Calculated properties

[r2SCAN+U+rVV10] ZnCo2MnO4 (space group Pm, No. 6): density = 5.17 g/cm³, energy above competing phases = 34 meV/atom
[DFT-PBE] MnHfTaO6 (space group P42nm, No. 102): largest atomic moment = 3.22 μB, magnetisation = 0.00 T, lead of parallel spins over the best other order = -3 meV per magnetic atom
[r2SCAN+rVV10] delafossite AgScO2 (space group R-3m): bulk modulus = 141 GPa
[DFT-PBE] TbSI (space group Pca21, No. 29): formation energy = -1.75 eV per atom
[DFT-PBE] EuNi2P2 (space group I4/mmm): volume = 14.8 Å³ per atom [experiment: volume 14.68 Å³/atom (diffraction)]
[DFT-r2SCAN] Ti2NiIr (space group Fm-3m, No. 225): density = 10.15 g/cm³, cohesive energy = 5.96 eV/atom, states at Fermi level = 0.87 per eV per atom
[r2SCAN+U+rVV10] Li13Cr5O18 (space group Fddd): volume = 8.1 Å³ per atom
[DFT-PBE] K2S2O7 (space group C2, No. 5): density = 2.16 g/cm³, energy above competing phases = 30 meV/atom, cohesive energy = 4.33 eV/atom [experiment: K2S2O7 (C2/c): density 2.512 g/cm³ (298 K)]
[DFT-r2SCAN] InAlN2 (space group Pmc21, No. 26): volume = 12.8 Å³ per atom
[r2SCAN+D4] Si5N2S2Cl10 (space group P1, No. 1): computed least direct gap = 4.92 eV
[r2SCAN linear response, mean field] Rb2MnCl5 (space group P4/mmm, No. 123): mean-field Néel temperature by linear response = 251 K
[DFT-HSE06] MgS (space group F-43m): computed band gap = 4.53 eV
[DFT-r2SCAN] RbMn2AsPo (space group P4/nmm): spin polarisation of a current along its best direction = 0.0 %, largest altermagnetic splitting = 0.00 eV, mean altermagnetic splitting = 0.000 eV
[DD-RSH-CAM with spin-orbit coupling] InI (space group Cmcm, No. 63): computed excess of the least direct gap over the band gap by DD-RSH-CAM = 0.19 eV
[r2SCAN+U] MnCrO2(OH)2 (space group Cc, No. 9): volume = 8.1 Å³ per atom
[PBEsol with Hubbard-I f levels] Eu(PF6)Cl (space group R3m): computed gap in the Hubbard-I limit, where it is zero or a 4f level sets it = 3.6 eV